[r2SCAN with spin–orbit coupling] Cs2H4TeO6 [C2/c, No. 15]: valence-band spin-splitting energy = 0.00 meV, valence-band spin-splitting coefficient α = 0.00 eV Å, energy separation of the spin-split conduction bands = 0.00 meV, k-linear conduction-band spin-splitting coefficient = 0.00 eV Å
[r²SCAN] LaPtAuGa2 [P4/nmm, No. 129]: unscreened free-carrier plasma energy ħω_p = 4.47 eV, smallest principal Drude plasma energy ħω_p = 2.16 eV, lowest plasmon energy = 13.14 eV, plasmonic figure of merit −ε′/ε″ at 633 nm = 0.29, αs (opaque sample) = 37 %, luminous transmittance of a 10 nm thick film = 32 %
[r²SCAN] Li6NBr3 [Ibca, No. 73]: mean Bader basin volume V_Bader of Li = 3.8 Å3, mean Bader basin volume V_Bader of N = 33.6 Å3, mean Bader basin volume V_Bader of Br = 42.9 Å3
[HSE06] In2GeTe4 [I-42m, No. 121]: calculated E_gap = 0.3 eV
[r²SCAN] La2Rh3AgSb4 [P-4m2]: Im ε_inter at ħω = 3 eV = 11, Im ε_inter at ħω = 5 eV = 7.8
[r2SCAN+rVV10] RbNaGa2Br8 [R-3, No. 148]: electron density-of-states effective mass = 0.48 m_0, effective density of states in the conduction band at room temperature = 8.3e+18 cm^-3, energy offset of the second conduction band from the first = 0.51 eV, hole mass = 8.0 m_0, density of states effective mass of holes = 14 m_0, Nv at room temperature = 1.2e+21 cm^-3
[r2SCAN+U] rutile manganese(II) fluoride [P42/mnm, No. 136]: largest magnetic moment from the spin density integrated over an atomic sphere = 4.26 Bohr magnetons, mean spin-splitting energy over the uppermost 1 eV of the occupied bands = 0.058 eV, splitting between spin-up and spin-down bands averaged over the bottom 1 eV of empty states = 0.016 eV, total energy of the lowest non-AM ordering minus that of the lowest AM ordering = 5.2 meV per magnetic atom [experiment: ordered moment 5 μB (rutile, for Mn)]
[r²SCAN] Ru2MnAl [Fm-3m, No. 225], 99Ru Mössbauer spectroscopy: ruthenium isomer shift referenced to metallic ruthenium = -0.24 mm/s, signed quadrupole coupling constant (QCC) of Ru = -0.01 mm/s, Vzz(Ru) = -0.14 ×10²¹ V/m², asymmetry parameter η of the Ru EFG tensor = 0.00
[r²SCAN] Y2CoSi3 [P6/mmm]: real part of the relative permittivity at 633 nm = 4.0, imaginary part of the dielectric constant at a wavelength of 633 nm = 15
[r²SCAN] BaNiZn4 [Immm]: Ba 5d PDOS at EF (states/eV/Ba atom) = 0.80, Ni 3d PDOS at EF (states/eV/Ni atom) = 0.44, Zn 3d PDOS at EF (states/eV/Zn atom) = 0.006
[r2SCAN+U] Ba3FeRu2O9 [P63/mmc]: formation energy = -2.2 eV atom⁻¹
[r2SCAN+rVV10] RbCeCl5 [C2/c, No. 15]: energy above the convex hull = 54 meV/atom, E_coh = 3.97 eV atom⁻¹, theoretical density = 3.12 g/cm3
[HSE06] KTi2Br6 [C2/m, No. 12]: max abs(m) in Ti atomic spheres = 1.24 Bohr magnetons
[r2SCAN+rVV10] C36H38 [P-1, No. 2]: mean atomic volume = 8 Å^3/atom [experiment: volume 8.83 Å³/atom (133 K, diffraction)]
[r²SCAN] Sc2Mg2Tc [I4/mmm]: σ_abs/V for a small spherical nanoparticle in water at λ = 400–700 nm = 16 μm²/μm³, σ_abs/V for a small spherical nanoparticle in water at λ = 700–1350 nm = 5.8 μm²/μm³
[r²SCAN] NbVNi2 [P4/mmm]: mean atomic volume = 13 Å^3/atom
[r²SCAN] TiO2 (titanium dioxide) [Pnma, No. 62]: effective electron mass in the b direction = 1.5 m_0, electron effective mass along [100] = 2.0 m_0, electron effective mass me* along the c direction = 27 m_0 [experiment: TiO2 (anatase, I41/amd): electron mass 1 m_e (single crystal), electron mass 1 m_e (smallest effective mass, slightly oxygen-deficient)]
[r²SCAN] Ti5Ga3 [P63/mcm, No. 193]: unscreened plasma frequency = 1.87 eV, rms Fermi velocity ⟨v_F²⟩^(1/2) = 2.23 ×10⁵ m/s, ρ0 × λ = 34.1 ×10⁻¹⁶ Ω m², smallest principal plasma frequency = 1.57 eV, largest principal plasma frequency = 2.34 eV, ρ0λ along the best axis = 26.0 ×10⁻¹⁶ Ω m²
[r2SCAN+rVV10] Cs2Cu2HfTe4 [C222, No. 21]: Vzz(Cs) = -4.66 ×10²¹ V/m², asymmetry parameter η of the Cs EFG tensor = 0.03, modulus of the cesium nuclear quadrupole coupling e²Qq/h = 0.386 MHz, highest nuclear quadrupole resonance frequency of cesium = 0.083 MHz, Vzz(Hf) = 5.89 ×10²¹ V/m², asymmetry parameter η of the Hf EFG tensor = 0.01
[r2SCAN shifted to the HSE06 gap] Li4Dy3ScSe8 [R-3m, No. 166]: ordinary refractive index at 589 nm = 2.77, n (E ∥ c, λ = 589 nm) = 2.59
[r2SCAN with spin–orbit coupling] SrCuCr2O8 [P-1, No. 2]: mL(Cu) with the spin axis along [0.25 1 0.56] = 0.030 Bohr magnetons, mL(Cu) with the spin axis along [1 0.56 −0.83] = 0.032 Bohr magnetons
[r²SCAN] Ti3NbAu2C2 [P3m1]: σ_abs/V for a small spherical nanoparticle in water at λ = 400–700 nm = 15 μm²/μm³, σ_abs/V for a small spherical nanoparticle in water at λ = 700–1350 nm = 5.2 μm²/μm³
[r²SCAN] La(SO4)Br [C2/m, No. 12]: nearest-neighbour S–O distance = 1.45 angstrom, nearest-neighbour La–O distance = 2.46 angstrom, nearest-neighbour La–Br distance = 2.96 angstrom
[r2SCAN+rVV10] TaTe2Br6 [P-1, No. 2]: single-crystal elastic constant C24 = -6.0 GPa, single-crystal elastic constant C25 = 2.3 GPa, single-crystal elastic constant C26 = -2.0 GPa, single-crystal elastic constant C34 = 1.0 GPa, single-crystal elastic constant C35 = -0.6 GPa, single-crystal elastic constant C36 = -1.4 GPa
[r²SCAN] BaMo3O10 (barium trimolybdate) [P21/c, No. 14]: mean atomic volume = 14 Å^3/atom
[r²SCAN] V4Rh3Pt2 [C2/m, No. 12]: single-crystal elastic constant C44 = 159 GPa, single-crystal elastic constant C55 = 99.4 GPa, single-crystal elastic constant C66 = 147 GPa, single-crystal elastic constant C15 = 21.1 GPa, single-crystal elastic constant C25 = -3.6 GPa, single-crystal elastic constant C35 = -39.2 GPa
[r2SCAN+rVV10] Rb2NpSe3 [C2/m]: Np-site μ_spin magnitude (incl. SOC) = 2.91 Bohr magnetons
[r²SCAN] Sr2RhIrZn6 [R-3m, No. 166]: Sr 4d PDOS at EF (states/eV/Sr atom) = 0.54, Rh 4d PDOS at EF (states/eV/Rh atom) = 0.20, Ir 5d PDOS at EF (states/eV/Ir atom) = 0.25, Zn 3d PDOS at EF (states/eV/Zn atom) = 0.009
[r²SCAN] Li2ZnHfO4 [I-4m2, No. 119]: energy offset between the first and second valence bands = 0.84 eV
[HSE06] baddeleyite-type NbON [P21/c]: calculated direct gap Eg^dir = 2.88 eV, bandgap calculated with spin–orbit coupling (SOC) = 2.76 eV [experiment: NbON (P21/c): band gap 2.1 eV (film)]
[r2SCAN+rVV10] C13H13NOS [Pc, No. 7]: hole effective mass along the c axis = 5.0 m_0, hole effective mass along the b axis = 6.4 m_0
[r2SCAN+U+rVV10] TiCl3 [P31]: average Ti Bader charge = 1.92 e, average Cl Bader charge = -0.64 e